First-principles data

| formula | symmetry | case | functional | remark | formation enthalpy [eV/atom] | experiment |
|---|---|---|---|---|---|---|
| LaZr2Pd2 | I4/mmm | - | r²SCAN | - | -0.5 | - |
| InS | Pnnm | - | HSE | doubtful: it includes the strain energy of another functional's geometry | -0.6 | formation enthalpy -133.9 kJ/mol (298 K) |
| TiCo2Rh | P4/mmm | - | RPA@PBEsol | doubtful: it includes the strain energy of another functional's geometry | -0.3 | - |
| ordered Ba0.5Sr0.5PbBr | R-3m | 2:2 superlattice | GGA-PBEsol | - | -1.3 | - |
| MgCu2SnTe4 | P-42m | - | DFT-LDA | doubtful: it includes the strain energy of another functional's geometry | -0.2 | - |
| Sc3InSe6 | R3 | - | r²SCAN | - | -1.6 | - |
| LiNbO3-type MgTiO3 | R3c | - | SCAN | doubtful: it includes the strain energy of another functional's geometry | -3.3 | MgTiO3 (R-3): formation enthalpy -1570 kJ/mol (298 K, Kubaschewski's thermochemical tables) |
| Zr6Ge2N | P-31m | - | r²SCAN | - | -0.6 | - |